Calculated properties

We ran GGA-PBE on Ca2MgZn3O6 (space group R3) (-2% biaxial strain in the (0001) plane) and found that its volume per atom is 13.7 Å³ per atom.
We ran DFT-LDA on monoclinic WSiGeO6 (space group P2, #3) and found that its ⟨d⟩ from the W site to its 4 NNs is 1.856 Å.
When monoclinic Pd2PSb2Br (space group P21, #4) is calculated with PET-OMat-S (machine-learned potential) (remark: without LO-TO splitting), the highest phonon wavenumber at q = 0 (without LO–TO splitting) is 283 cm⁻¹.
When hexagonal MnCoP (space group P-62m, #189) is calculated with rev-vdW-DF2, the net spin moment is 0.99 Bohr magnetons per atom. In the lab, MnCoP (Pnma) shows a saturation moment per atom of 1 μB (approximate).
When Fe2CoPd (space group P4/mmm) is calculated with r²SCAN, the net spin moment is 2.06 Bohr magnetons per atom.
When Sn2HfSiO8 (space group Cmm2) is calculated with SevenNet-0 (machine-learned potential), the bulk modulus B is 202 GPa.
We ran PET-OMat-S (machine-learned potential) on orthorhombic Au4PbSiP4 (space group Amm2, #38) and found that its volume per atom is 20.8 Å³ per atom.
We ran GGA-PBEsol on rhombohedral Sn4As3 (space group R-3m, #166) and found that its volume per atom is 24.7 Å³ per atom. Experimentally, it has a volume of 24.76 Å³/atom (diffraction).
We ran GGA-PBE on rhombohedral K4CrPtF12 (space group R-3m, #166) (biaxially strained by +0.5% in the (0001) plane) (remark: doubtful) and found that its N(E) within ~0.4 eV of E_F is 0.218 states/eV per atom and its spin polarization ratio near the Fermi energy is 97.59 %.
When tetragonal ZrTi2N3 (space group I4/mmm, #139) (biaxially strained by -2% in the (001) plane) is calculated with GGA-PBEsol, the N(E) within ~0.2 eV of E_F is 0.372 states/eV per atom, the total energy per atom referenced to zero strain is 18.45 meV atom⁻¹ and the average in-plane stress (tensile positive) is -15.19 GPa.
We ran AM05 on rock-salt TiN (space group Fm-3m) (-0.75% biaxial strain in the (001) plane) and found that its volume per atom is 9.2 Å³ per atom. Experimentally, unstrained TiN (Fm-3m) has a volume of 9.49 Å³/atom (diffraction).
We ran SevenNet-0 (machine-learned potential) on tetragonal HfZrCu6B (space group P4mm, #99) (remark: without LO-TO splitting) and found that its highest phonon wavenumber at q = 0 (without LO–TO splitting) is 478 cm⁻¹.
When tetragonal GaAlN2 (space group P4/mmm, #123) is calculated with r²SCAN, the volume per atom is 8.8 Å³ per atom.
We ran GGA-PBEsol on rutile-type IrO2 and found that its E_form is -0.89 eV per atom. Experiment gives it a formation enthalpy of -241.5 kJ/mol (298 K).
When trigonal GeReS2Se2 (space group P3m1, #156) is calculated with rev-vdW-DF2, the net spin moment is 0.12 Bohr magnetons per atom.
When monoclinic Ti3Mo5CN7 (space group Cm, #8) is calculated with GGA-PBE, the shortest Ti–X distance (X in the first shell) is 2.126 Å and the largest Ti–ligand distance in the first coordination shell is 2.187 Å.
We ran r²SCAN+rVV10 on hexagonal Cd3B2Ge3C2 (space group P-6m2, #187) and found that its N(E) within ~0.2 eV of E_F is 0.315 states/eV per atom.
When L12 Pt3Zn (space group Pm-3m) is calculated with rev-vdW-DF2, the volume per atom is 15.0 Å³ per atom. In the lab, it shows a volume of 14.75 Å³/atom (diffraction).
We ran GGA-PBE on hexagonal La2SSe2 (space group P-6m2, #187) and found that its CBM effective mass is 0.90 m₀.
We ran SevenNet-l3i5 (machine-learned potential) on orthorhombic PdNiSi2 (space group Pmn21, #31) ((100) in-plane biaxial strain of +1%, no out-of-plane cell relaxation) and found that its total energy per atom referenced to zero strain is 2.756 meV atom⁻¹ and its average in-plane stress (tensile positive) is 3.172 GPa.
When TlGaAs2 (space group P4/mmm) is calculated with GGA-PBEsol, the mass per unit volume is 8.003 g/cm3, the mean distance to the closest neighbouring atom is 2.776 Å, the unit-cell parameter a is 3.598 Å, the cell length c is 6.796 Å and the ⟨d⟩ from the Ga site to its 8 NNs is 2.828 Å.
When tetragonal PdPtGaAl (space group P4mm, #99) is calculated with GGA-PBEsol, the volume per atom is 14.4 Å³ per atom.
When trigonal AlInGa2O6 (space group P-3m1, #164) is calculated with GGA-PBEsol (remark: without LO-TO splitting), the highest phonon wavenumber at q = 0 (without LO–TO splitting) is 677 cm⁻¹.
We ran RPBE on orthorhombic Ta2S5 (space group Pmm2, #25) (remark: doubtful: it includes the strain energy of another functional's geometry) and found that its E_form is -0.52 eV per atom.